Simulation summary

[DFT (PBEsol)] Y3Pd2Pt4In3 (P-3m1), wavelength: 633, thickness: 10: b* component in CIE L*a*b* color space = 28, chroma C* = 32, solar absorptance α_s (flat surface) = 31 %, light transmittance τ_v of a layer of thickness 10 nm under daylight illumination = 59 %, bandwidth of hyperbolic dispersion = 0.00 eV, difference in reflectivity between polarization directions at a wavelength of 633 nm = 2 points
[DD-r2SCANH with spin-orbit coupling] LaThTaO6 (P321, No. 150): calculated E_g = 6.73 eV
[DFT (r2SCAN)] ThCuPO (R-3m, No. 166): theoretical density = 8.47 g/cc, ΔE vs. competing phases = 108 meV/atom, cohesive energy per atom = 6.09 eV per atom
[DFT (r2SCAN)] KCu2Te2 (I4/mmm): ρ_el-ph (T = 300 K, lowest-resistivity direction) = 25.19 micro-ohm cm, ratio of the largest to the smallest principal resistivity = 17.23, phonon-limited resistivity at 77 K from the Ziman formula (r2SCAN) = 7.94 micro-ohm cm, temperature coefficient of the phonon-limited resistivity at 300 K in r2SCAN = 0.343 % per K, Drude mean free time of electrons at 300 K from the r2SCAN functional = 13.5 fs, intraband plasma energy at the r2SCAN level = 3.14 eV
[DFT (r2SCAN)] L12 TiIr3: volume per atom = 14.3 Å^3/atom; vs measured: volume 14.36 Å³/atom (diffraction)
[r2SCAN+rVV10] ReO2F (Cmmm): net spin moment = 0.00 μB/atom
[r2SCAN with spin-orbit coupling] AgHg2Te2I (Imm2, No. 44): r²SCAN band gap including spin–orbit coupling = 0.34 eV
[r2SCAN+rVV10] BaMgSiH (P4/nmm, No. 129): theoretical density = 3.42 g/cc, ΔE vs. competing phases = 138 meV/atom, cohesive energy per atom = 3.17 eV per atom, DOS at E_F = 0.56 per eV per atom
[r2SCAN+D4] LiCd2BrCl4 (P3m1): frequency of the lowest-lying optic mode at the zone centre = 18 cm⁻¹, max. Gamma-point phonon frequency (incl. LO/TO splitting) = 457 cm⁻¹, lowest principal value of static ε_r = 6.47
[DFT (r2SCAN)] BaGaSbO (Pmn2_1, No. 31), spin polarization neglected: volume per atom = 26.1 Å^3/atom
[DFT (r2SCAN)] Mn3SnH (Pm-3m, No. 221): theoretical density = 7.28 g/cc, ΔE vs. competing phases = -45 meV/atom, cohesive energy per atom = 3.16 eV per atom, DOS at E_F = 0.30 per eV per atom
[optB86b-vdW] rock-salt SnS (Fm-3m): net spin moment = 0.00 μB/atom
[DFT (r2SCAN)] Mg2ZnP2 (P3m1, No. 156): formation energy from the elements = -0.64 eV per atom
[DFT (r2SCAN)] CuI (C2/m, No. 12): electron effective mass m* = 0.26 m₀; vs measured: CuI (F-43m): electron mass 0.3 m_e (from emission band temperature shift, exciton-electron collision emission)
[the Wannier-Mott model (on r2SCAN's masses and permittivity)] rhombohedral Sb2Se3: Wannier-Mott exciton radius = 180.8 Å, Wannier-Mott exciton binding energy = 0.002 eV
[DFT (r2SCAN)] BiZnO3 (R-3), no spin: formation energy from the elements = -1.25 eV per atom
[DFT (r2SCAN)] BeHI (Pna2_1, No. 33): volume per atom = 20.2 Å^3/atom
[r2SCAN+rVV10] SnS2 (R-3m, No. 166): hole effective mass in the heaviest direction = 3.80 m₀, VB1–VB2 splitting at the VBM = 0.36 eV, smallest splitting between the lowest and next conduction bands near the conduction band minimum = 0.00 eV, minimum VB1–VB2 splitting over states near the VBM = 0.00 eV
[r2SCAN+rVV10 with independent particles and r2SCAN+rVV10's gap, where absorption reaches 1 per μm] CsCuZrSe3 (Cmcm, No. 63), gap: own, wavelength: 589, thickness: 500: photon energy at which the absorption coefficient reaches 1 μm⁻¹ = 0.57 eV
[PBEsol, for the best-conducting or the mean polarisation] Na2InPb (Pmmm), wavelength: 633, thickness: 10: energy of the first plasmon for the polarisation of highest conductivity or averaged over polarisations = 10.38 eV
[DFT (r2SCAN)] ZrSe3 (P2_1/m, No. 11): electron effective mass m* = 0.32 m₀
[r2SCAN+rVV10] Cs2MgI4 (I4/mmm, No. 139): theoretical density = 4.21 g/cc, ΔE vs. competing phases = 26 meV/atom, cohesive energy per atom = 2.86 eV per atom
[r2SCAN's bands with HSE06's correction to the gap (without spin-orbit coupling)] chalcopyrite AgInS2 (I-42d), temperature: 600, doping: 18: calculated signed gap of the bands employed (below zero for overlapping bands) = 1.51 eV
[hybrid DFT (HSE06)] AlSbO4 (Cmmm, No. 65): net spin moment = 0.00 μB/atom
[r2SCAN+rVV10] NbOCl3 (P-42_1m, No. 113): theoretical density = 3.14 g/cc, ΔE vs. competing phases = -20 meV/atom, cohesive energy per atom = 4.69 eV per atom; vs measured: NbOCl3 (P42/mnm): density 3.05 g/cm³
[DFT (r2SCAN)] LaMgPt (P-62m): current spin polarisation (positive for majority spin) = 0.0 %, smallest unscreened plasma frequency for any polarisation direction = 2.81 eV, largest plasma energy ħω_p along any direction = 3.89 eV, ρλ product = 17.8 10⁻¹⁶ Ω m², best-axis ρλ product = 12.2 10⁻¹⁶ Ω m², resistivity times electron mean free path along the axis where the product is largest = 23.2 10⁻¹⁶ Ω m²
[DFT (r2SCAN)] Ba3TiO5 (Amm2, No. 38): maximum e_33 over all orientations = 4.39 C m⁻², maximum longitudinal piezoelectric charge constant = 49.7 pC/N, maximum longitudinal piezoelectric voltage coefficient = 51.9 mV m/N, maximum shear-mode piezoelectric charge constant among all cuts = 101.8 pC/N, hydrostatic piezoelectric strain constant = 23.3 pC/N, maximum thickness-extensional electromechanical coupling coefficient k_t² = 17.0 %
[r2SCAN+rVV10] TiMoO2(PO4)2 (P4/n, No. 85): shear modulus μ = 53.6 GPa, tensile modulus = 122 GPa
[r2SCAN+rVV10] KNaTe3 (Pmmn, No. 59): theoretical density = 4.47 g/cc, ΔE vs. competing phases = 29 meV/atom, cohesive energy per atom = 2.66 eV per atom
[r2SCAN, from the optical spectrum] Nb3Mo2 (I4/mmm): intraband plasma energy ħω_p = 7.44 eV
[linear response in PBEsol] BaIrP (P213): electron-phonon coupling strength = 0.34
[DFT (r2SCAN)] KNa2(IO3)3 (P3c1, No. 158): net spin moment = 0.00 μB/atom